r²SCAN run on B3FeMnNi2 in Pnma finished: highest magnetic moment on any atom = 2.41 μ_B, saturation magnetisation μ_0M_s = 0.89 T, magnitude of the spin polarization at the Fermi level = 42 %, energy of the lowest non-ferromagnetic order relative to the ferromagnetic state = 6.8 meV per magnetic atom
r2SCAN+U run on Ag4Al2MnNiO8 in P2/m (remark: the magnetic order is undecided) finished: highest magnetic moment on any atom = 2.66 μ_B, saturation magnetisation μ_0M_s = 0.06 T, energy of the lowest non-ferromagnetic order relative to the ferromagnetic state = -23 meV per magnetic atom
HSE06 run on Mo2O3 in R-3c finished: highest magnetic moment on any atom = 1.07 μ_B, saturation magnetisation μ_0M_s = 0.00 T
r²SCAN run on GaNa3O4V2 in C2/m finished: highest magnetic moment on any atom = 1.52 μ_B, saturation magnetisation μ_0M_s = 0.00 T, magnitude of the spin polarization at the Fermi level = 0.00 %, energy of the lowest non-ferromagnetic order relative to the ferromagnetic state = -37 meV per magnetic atom
r²SCAN run on cubic perovskite BaMoO3 in Pm-3m finished: highest magnetic moment on any atom = 0.82 μ_B, saturation magnetisation μ_0M_s = 0.00 T, magnitude of the spin polarization at the Fermi level = 0.00 %, energy of the lowest non-ferromagnetic order relative to the ferromagnetic state = -112 meV per magnetic atom
HSE06 run on Ba2Ir2KLiO9 in P63/mmc finished: highest magnetic moment on any atom = 1.05 μ_B, saturation magnetisation μ_0M_s = 0.00 T, energy of the lowest non-ferromagnetic order relative to the ferromagnetic state = -93 meV per magnetic atom
r2SCANh run on CuO6V2 in P-1 (remark: the magnetic order is undecided) finished: highest magnetic moment on any atom = 0.72 μ_B, saturation magnetisation μ_0M_s = 0.11 T, energy of the lowest non-ferromagnetic order relative to the ferromagnetic state = 0.0 meV per magnetic atom; vs lab value: ordered moment = 0.72 μB (triclinic, for Cu, 0 K, powder neutron diffraction with NMR extrapolation)
r²SCAN run on As14Ga4K3Mn12NaSr3Te2 in P-3m1 finished: highest magnetic moment on any atom = 4.07 μ_B, saturation magnetisation μ_0M_s = 0.00 T, energy of the lowest non-ferromagnetic order relative to the ferromagnetic state = -264.2 meV per magnetic atom
r2SCAN+U run on Ba6Fe4Ga2Si3O21 in P2 finished: highest magnetic moment on any atom = 3.69 μ_B, saturation magnetisation μ_0M_s = 0.00 T, energy of the lowest non-ferromagnetic order relative to the ferromagnetic state = -113 meV per magnetic atom
r²SCAN run on Fe7Ga in I4/mmm finished: highest magnetic moment on any atom = 2.71 μ_B, saturation magnetisation μ_0M_s = 2.19 T, magnitude of the spin polarization at the Fermi level = 35 %, energy of the lowest non-ferromagnetic order relative to the ferromagnetic state = 81 meV per magnetic atom
r2SCAN+rVV10 run on PS3V in C2/m finished: highest magnetic moment on any atom = 2.23 μ_B, saturation magnetisation μ_0M_s = 0.00 T, energy of the lowest non-ferromagnetic order relative to the ferromagnetic state = -281 meV per magnetic atom
r²SCAN run on Ca3LiNi8O16 in P1 finished: highest magnetic moment on any atom = 1.25 μ_B, saturation magnetisation μ_0M_s = 0.31 T, magnitude of the spin polarization at the Fermi level = 100 %, energy of the lowest non-ferromagnetic order relative to the ferromagnetic state = 8 meV per magnetic atom